First-principles data

hcp lithium (P6_3/mmc, No. 194) was studied in GGA-PBEsol, where its density of states N(E) averaged over approximately E_F ± 0.2 eV equals 0.491 states/eV per atom, its avg. Fermi velocity v_F equals 7.623 10⁵ m/s, its VRH shear modulus G equals 4.73 GPa, its E_VRH equals 12.72 GPa, its elastic stiffness coefficient c11 equals 21.19 GPa and its elastic stiffness coefficient c12 equals 15.50 GPa. Experiment gives Li (Im-3m) a Young's modulus of 10.7 GPa (298 K, Hill average of elastic constants measured by nanoindentation). Experiment gives Li (bcc, Im-3m) a shear modulus of 4.3 GPa.

Within WC, a 2D form of molybdenum disulfide is found to have an ionization potential (IP) of 5.97 eV.

WMoO4 (P-6m2, No. 187) ((0001) in-plane biaxial strain of -2%) was studied in LDA, where its atomic volume equals 10.7 Å³/atom.

Within GGA-PBE, CdFeSeTe (R3m) (remark: not the ground state) is found to have a density of states N(E) averaged over approximately E_F ± 0.2 eV of 1.162 states/eV per atom, an avg. Fermi velocity v_F of 1.153 10⁵ m/s, a DOS spin polarization near E_F of -89.78 % and a maximum site-projected spin moment of 3.371 μB.

A 2D form of ZrSnS4 was studied in r²SCAN, where its electron affinity χ equals 6.25 eV.

Within HSE06@PBE, WGeO4 (Pnna, No. 52) ((010) in-plane biaxial strain of +1%) is found to have a calculated electronic band gap of 2.51 eV.

palladium thiophosphate (P-3m1, No. 164) (under biaxial strain of -1.5% in the (0001) plane, other dimensions fixed) was studied in PBE+D3(BJ), where its harmonic mean of the directional hole effective masses equals 1.124 m0, its E_strained − E_unstrained equals 1.541 meV atom⁻¹ and its average in-plane stress (tensile positive) equals -0.662 GPa.

Within PBE+D3(BJ), WMoS3Te (Imm2) is found to have an atomic volume of 19.2 Å³/atom.

wurtzite CuCl (P63mc) (-0.8% uniaxial strain along [1-100]) was studied in LDA, where its calculated electronic band gap equals 0.41 eV. As measured, unstrained CuCl (zincblende, F-43m) has a band gap of 3.4 eV.

Within LAK, PbGe3 (P6_3mc, No. 186) (using the SnGe3 cell parameters) is found to have a calculated electronic band gap of 0.00 eV.

Ni2AgIn (P-6m2) (+3% biaxial strain in the (0001) plane) was studied in MACE-MPA-0 (machine-learned potential), where its atomic volume equals 17.3 Å³/atom.

Within GGA-PBE, PbCdTe2 (I4/mcm, No. 140) is found to have an atomic volume of 30.8 Å³/atom.

Within PET-OMAD-S (machine-learned potential), NbGe2 (I4/mmm) is found to have an atomic volume of 16.0 Å³/atom.

Within r²SCAN, Na3AlP2 (C2/c, No. 15) ((001) in-plane biaxial strain of -1.5%) is found to have an atomic volume of 21.7 Å³/atom. Experiment gives unstrained Na3AlP2 (Ibam) a volume of 22.63 Å³/atom (diffraction).

Nb3NiSe6 (P6322) was studied in GGA-PBEsol (remark: not the ground state), where its density equals 7.182 g/cm3, its nearest-neighbor distance averaged over all atoms equals 2.492 Å, its unit-cell edge length a equals 5.959 Å, its unit-cell parameter c equals 12.20 Å and its average distance from the Ni site to its 6 nearest neighbors equals 2.454 Å.

α-gallium oxide was studied in TASK, where its calculated direct band gap equals 4.146 eV. As measured, it has a smallest direct gap of 5.3 eV (α (corundum)).

Ti8Si7Ge (P2/m, No. 10) was studied in AM05 (remark: doubtful: it includes the strain energy of another functional's geometry), where its formation energy from the elements equals -0.63 eV atom⁻¹.

Within HSEsol, Mg6SiSnGe (Imm2, No. 44) ((010) in-plane biaxial strain of +1.6%) (remark: doubtful: the step to a band edge, which was taken from another method's bands, may not hold here) is found to have a calculated direct band gap of 0.572 eV.

Al4P3As (Amm2, No. 38) (+2.4% strain along [010], no Poisson relaxation) was studied in LDA (remark: doubtful), where its m_e* equals 0.31 m0.

Bi2FeGaO6 (R3) was studied in MACE-MPA-0 (machine-learned potential) (remark: without LO-TO splitting), where its highest optical phonon frequency at Γ equals 598 1/cm.

HfZrVN3 (P3m1, No. 156) (using the HfZrTiN3 cell parameters) was studied in PBE+D3(BJ), where its density of states N(E) averaged over approximately E_F ± 0.2 eV equals 0.521 states/eV per atom.

In3SbTe6 (R3m, No. 160) was studied in PBE+D3(BJ), where its density equals 6.733 g/cm3, its nearest-neighbor distance averaged over all atoms equals 2.967 Å, its unit-cell edge length a equals 4.280 Å, its unit-cell parameter c equals 57.45 Å and its average distance from the In site to its 6 nearest neighbors equals 3.016 Å.

SrFePt (Imma, No. 74) was studied in GGA-PBEsol, where its unit-cell edge length a equals 5.143 Å, its b equals 5.675 Å, its unit-cell parameter c equals 7.635 Å, its density equals 10.09 g/cm3 and its nearest-neighbor distance averaged over all atoms equals 2.788 Å.

TaNb3Co8 (P3m1) (spins ferromagnetic) was studied in LDA (remark: doubtful), where its net spin moment equals 0.11 Bohr magnetons per atom.

CdZnSe2 (P3m1, No. 156) was studied in SCAN (remark: doubtful: it includes the strain energy of another functional's geometry), where its formation energy from the elements equals -0.71 eV atom⁻¹.

Pt3NiSi4 (Pm, No. 6) ((010) in-plane biaxial strain of -2%) was studied in GGA-PBE, where its atomic volume equals 14.3 Å³/atom.

CoNi4Si10 (R-3m, No. 166) (+2% strain along [0001], no Poisson relaxation) was studied in LDA, where its calculated electronic band gap equals 0.00 eV.

nickel phosphorus triselenide (R3, No. 146) was studied in rev-vdW-DF2, where its net spin moment equals 0.00 Bohr magnetons per atom.

cinnabar-type mercury telluride (under an applied pressure of 2 GPa) was studied in r²SCAN, where its lowest optical phonon frequency at Γ (imaginary shown as negative) equals 25.09 1/cm.

Within GGA-PBE, SnSiO4 (F222, No. 22) is found to have a formation energy from the elements of -2.02 eV atom⁻¹.

Within PET-OMat-S (machine-learned potential), SrPbRu2O6 (Fm-3m, No. 225) is found to have a VRH shear modulus G of 56.82 GPa, an E_VRH of 152.1 GPa, an elastic stiffness coefficient c11 of 231.8 GPa, an elastic stiffness coefficient c12 of 119.2 GPa, an elastic stiffness coefficient c44 of 57.20 GPa and a polycrystalline Poisson's ratio ν (Hill average) of 0.338.

GaAlN2O8 (C2) was studied in GW (G0W0 from PBE), where its calculated electronic band gap equals 7.00 eV.